Simulation summary

Crystal	Symmetry	System	experiment	Theory	Remark	Average volume per atom [Å^3/atom]
In6GaAlN8	P3m1, No. 156	-	-	PBEsol	-	14.2
MoIrSi	P-62m	-	-	MACE-MPA-0 (machine-learned potential)	-	14.0
WS2	P-6m2, No. 187	pressurized to 3 GPa	WS2 (R3m) at ambient pressure: volume = 17.74 Å³/atom (diffraction)	GFN1-xTB (tight binding)	doubtful: it relaxed to a cell whose proportions differ from the given one's by over 8%	17.5
MnHg3Se4	P-43m	spins alternating (001) planes	-	PBEsol	-	27.5
In2Al4N5Sb	P3m1, No. 156	-	-	PET-OMAD-S (machine-learned potential)	-	14.4
A15 Cr3Os	-	-	volume = 12.85 Å³/atom (diffraction)	SCAN	-	12.0
SnNi3S4	P-43m, No. 215	-	-	PBEsol	-	16.4
CdPo	F-43m, No. 216	-	volume = 37.01 Å³/atom (diffraction)	LDA	-	36.6
Sr3Ca5Ni2S12	R32, No. 155	biaxially strained by -2.4% in the (11-20) plane	-	PBEsol	-	20.6
Ba3SrZn3H14	P31m	-	-	SevenNet-l3i5 (machine-learned potential)	-	13.6
Cu4Ag2Al9	C2/m, No. 12	-0.75% [010] uniaxial strain	-	r2SCAN	-	14.7
cubic PbHfO3	Pm-3m	-	PbHfO3 (Pbam): volume = 13.97 Å³/atom (diffraction)	PBEsol	-	14.0
C4H5N3O2	P1, No. 1	pressurized to 1 GPa	C4H5N3O2 (P1) at ambient pressure: volume = 9.69 Å³/atom (105 K, diffraction)	optPBE-vdW	-	9.1
In2Al5Sb6As	R3m	-3% biaxial strain in the (0001) plane	-	PET-MAD-S 1.6 (machine-learned potential)	-	28.8
RbRuS2	C2/c, No. 15	-	-	PET-OMat-S (machine-learned potential)	-	27.5
SnSiGe2	Amm2, No. 38	-	-	MS1	-	24.9
Ba6TiO8	Fm-3m, No. 225	-	-	SevenNet-l3i5 (machine-learned potential)	-	21.0
orthorhombic-I ZrO2	Pbca, No. 61	-	ZrO2 (P21/c): volume = 11.88 Å³/atom (diffraction)	PBEsol	-	11.2
ScAg2InS4	P2/m, No. 10	-	-	HSE06	-	23.8
LiBiO2	P21/m, No. 11	-	LiBiO2 (Ibam): volume = 14.51 Å³/atom (diffraction)	PBEsol+D3(BJ)	-	13.9
In4NPBi2	P3m1, No. 156	-	-	PBEsol	-	25.9
Sc2MnCuSi4	Amm2, No. 38	biaxially strained by -2.4% in the (001) plane	-	PBEsol	-	13.7
Ti2ReSSe5	Cm, No. 8	-	-	r2SCAN+D3(BJ)	-	20.5
Mg2SnSe4	I-42m, No. 121	-	-	r2SCAN	-	28.9